Calculated properties

Formula  Space group  Case  Method  Remark  ΔH_f [eV/atom]  observed
HfGeTe₄  Cmc2₁  -  rev-vdW-DF2  -  -0.46  -
HfSnSi2O8  P3  -  r2SCAN  doubtful: it includes the strain energy of another functional's geometry  -2.72  -
Mg2Cd3SeTe4  R3m  -  PBE  -  -0.66  -
C15 Al₂Ca  -  -  PW91  doubtful: it includes the strain energy of another functional's geometry  -0.36  formation enthalpy = -100 kJ/mol, or -0.346 eV/atom
gallium aluminum arsenide (Ga₂Al₃As₅)  R3m  -  LDA  -  -0.41  -
GeSSe  P3m1  -  optB88-vdW  -  -0.22  -
Ga₃InSe₃S  P3m1  -  PBE+D3(BJ)  -  -0.55  -
zirconium iron tin carbide (Zr₃Fe₆Sn₂C)  P3̄m1  -  revPBE  doubtful: it includes the strain energy of another functional's geometry  0.32  -
SbInS₂  P6̄m2  -  PBEsol  -  -0.05  -
InLiO  P4222  -  MACE-MPA-0 (machine-learned potential)  -  -1.05  -
HfZrGe2O8  C222  -  r2SCAN  doubtful: it includes the strain energy of another functional's geometry  -2.65  -
Mg₃Cd₃S₅Se  P3m1  -  PBE  doubtful: it includes the strain energy of another functional's geometry  -1.01  -
InGaAl2O6  Cm  -  SevenNet-0 (machine-learned potential)  -  -2.36  -
Hf₃NbSe₂Te₆  P3m1  -  PET-MAD-S 1.6 (machine-learned potential)  doubtful: it includes the strain energy of another functional's geometry  -0.86  -
HfSi₇C₈  Pm  -  PET-OMAD-S+D3(BJ) (machine-learned potential)  -  -0.19  -
MoIrSi  F-43m  -  LDA  -  -0.28  -
intermetallic FeCo₄Ni  P3m1  -  SevenNet-0 (machine-learned potential)  -  0.05  -
KTaO3  Pm-3m  started as R3c  LDA  -  -3.18  formation enthalpy = -1408 kJ/mol (perovskite, powder, calorimetry)
vanadium tungsten carbide (V₂WC₃)  P6̄2c  -  PET-OMAD-S (machine-learned potential)  -  -0.28  -
rubidium gold gallium fluoride (Rb₂AuGaF₆)  Fm3̄m  -  PBE  doubtful: it includes the strain energy of another functional's geometry  -2.23  -
yttrium scandium indium nitride (YScInN₃)  P3̄m1  P3̄m1 site ordering, fraction of unlike pairs = 0%  PET-OMat-S (machine-learned potential)  -  -1.13  -
bismuth scandium nitride (BiScN₂)  C2/m  -  revPBE  -  -0.32  -
SnSiO₄  P2  -  PBE  -  -2.04  -
La3Pt3Sb4  I-43d  -  revTPSS  doubtful: it includes the strain energy of another functional's geometry  -1.08  -